DFT results

formula & symmetry & system & experiment & functional & remark & result \\
\hline
TaNi2Al5 & I4/mmm & - & - & MACE-MPA-0 (machine-learned potential) & - & cell volume per atom 14.0 A^3/atom \\
Ba2ZnO3 & P-3m1 & - & - & RPA@r²SCAN & doubtful: it includes the strain energy of another functional's geometry & E_f -2.18 eV atom⁻¹ \\
V2CoIrSi2 & P-4m2 & - & - & r2SCAN & - & direction-averaged hole mass mh (harmonic mean) 0.561 m₀ \\
Ag2CoAl3 & P4/mmm & - & - & SCAN+rVV10 & - & cell volume per atom 14.1 A^3/atom \\
TaW7 & C2/m & - & - & GAM & - & cell volume per atom 16.1 A^3/atom \\
Al7PAs4Sb2 & R3m & - & - & r²SCAN+D3(BJ)-ATM & - & effective mass of electrons 0.35 m₀ \\
BaWO4 & I41/amd & - & - & evGW0@PBEsol & - & calculated bandgap energy 7.41 eV \\
MnTe & P42/mnm & - & MnTe (P63/mmc): volume 25.70 Å³/atom (300 K, diffraction) & PET-OMat-S (machine-learned potential) & not the ground state & cell volume per atom 33.8 A^3/atom \\
MoRuIrO6 & P3m1 & - & - & MS1 & - & DOS within ~0.2 eV of EF 0.242 states/eV per atom; spin polarization near the Fermi level -0.72 %; largest on-site spin moment 1.719 Bohr magnetons \\
SrBiFeNbO6 & R3 & -0.75% biaxial strain in the (0001) plane & - & mBEEF & - & calculated bandgap energy 0.83 eV \\
Ti4AlSiC2 & P-6m2 & - & - & r2SCAN & - & E_f -0.86 eV atom⁻¹ \\
cinnabar-type HgTe & - & - & HgTe (F-43m): hole mass 0.5 m_e & rev-vdW-DF2 & - & direction-averaged hole mass mh (harmonic mean) 0.769 m₀ \\
HfTiZr2Co2Si6 & Cm & - & - & SevenNet-l3i5 (machine-learned potential) & doubtful: it relaxed to a cell whose proportions differ from the given one's by over 8%; without LO-TO splitting & highest Γ-point phonon frequency 428 cm⁻¹ \\
tetragonal BiOBr & - & -4.5% isotropic strain within the (001) plane & - & PBEsol+D3(BJ) & - & effective mass of electrons 0.34 m₀ \\
In7AlAs8 & Amm2 & - & - & r2SCAN & - & ρ 5.360 g/cc; mean distance to the closest neighbouring atom 2.583 angstrom; a 8.563 angstrom; length of lattice vector b 8.563 angstrom; unit cell dimension c 12.08 angstrom; As-site bond length averaged over the 4 nearest neighbours 2.621 angstrom \\
Fe2CoPt3 & Cmmm & P = 10 GPa & - & EAM (force field) & - & cell volume per atom 12.3 A^3/atom \\